Computed values

Cd4Hg3S6Se in Cm, Ga substituting for Cd (site 4 of 4), 25% Ga
functional: DFT-r2SCAN
lattice constant a: 18.09 Å
lattice constant b: 4.245 Å
length of lattice vector c: 10.18 Å
mean dopant–neighbour distance over the 4 closest atoms: 2.375 Å
volume change per atom: -1.323 %

Ta2Se3Te in P-6m2
functional: r²SCAN+D3(BJ)
lattice constant a: 3.499 Å
length of lattice vector c: 26.50 Å

In2Ge2O7 in Fd-3m, Si substituting for In, 1 in 8
functional: DFT-r2SCAN
lattice constant a: 9.743 Å
mean dopant–neighbour distance over the 2 closest atoms: 1.730 Å
volume change per atom: 0.149 %

SiSSe in Cmmm, antimony-for-silicon substitution (SbSi), 1 in 8
functional: r²SCAN+D3(BJ)
lattice constant a: 8.495 Å
lattice constant b: 10.10 Å
length of lattice vector c: 3.591 Å
mean dopant–neighbour distance over the 4 closest atoms: 2.555 Å
volume change per atom: 3.747 %

Hf₂Zr₂CN in Cmmm, chlorine-for-nitrogen substitution (ClN), 1 in 4
functional: DFT-r2SCAN
lattice constant a: 7.687 Å
lattice constant b: 7.787 Å
length of lattice vector c: 3.358 Å
mean dopant–neighbour distance over the 6 closest atoms: 2.444 Å
volume change per atom: 3.282 %

Sc₄Rh₂NiGa in R3̄m
functional: DFT-r2SCAN
lattice constant a: 4.570 Å
length of lattice vector c: 22.46 Å
ρ_calc: 6.303 g/cm3
average distance from each atom to its closest neighbor: 2.738 Å
minimum atomic pair distance r_min: 2.716 Å

TaMnIrRh in I4̄m2, cobalt-for-manganese substitution (CoMn), 1 in 8
functional: DFT-PBEsol
lattice constant a: 3.907 Å
length of lattice vector c: 7.427 Å
mean dopant–neighbour distance over the 12 closest atoms: 2.692 Å
volume change per atom: -0.148 %

Ca6Pd5Ag in Cmmm
functional: DFT-r2SCAN
lattice constant a: 5.004 Å
lattice constant b: 15.01 Å
length of lattice vector c: 7.042 Å
ρ_calc: 5.526 g/cm3
average distance from each atom to its closest neighbor: 3.026 Å
minimum atomic pair distance r_min: 3.010 Å

LaHfRh₂ in P4/mmm
functional: DFT-r2SCAN
lattice constant a: 3.279 Å
length of lattice vector c: 7.370 Å

CoAg₃C₆N₆ in P3̄1m
functional: DFT-r2SCAN
lattice constant a: 6.658 Å
length of lattice vector c: 7.410 Å
experiment: a = 7.025, c = 7.102 Å (x-ray powder diffraction)

YFe₂Ga₂C in P4/mmm, lanthanum-for-yttrium substitution (LaY), 1 in 4
functional: DFT-r2SCAN
lattice constant a: 3.847 Å
length of lattice vector c: 5.559 Å
mean dopant–neighbour distance over the 18 closest atoms: 3.162 Å
volume change per atom: 1.887 %

NbWMoSe₆ in Cm, nitrogen-for-selenium substitution (NSe) (site 3 of 6), 1 in 18
functional: r²SCAN+D3(BJ)
lattice constant a: 12.97 Å
lattice constant b: 3.337 Å
length of lattice vector c: 10.03 Å
mean dopant–neighbour distance over the 3 closest atoms: 2.008 Å
volume change per atom: -0.813 %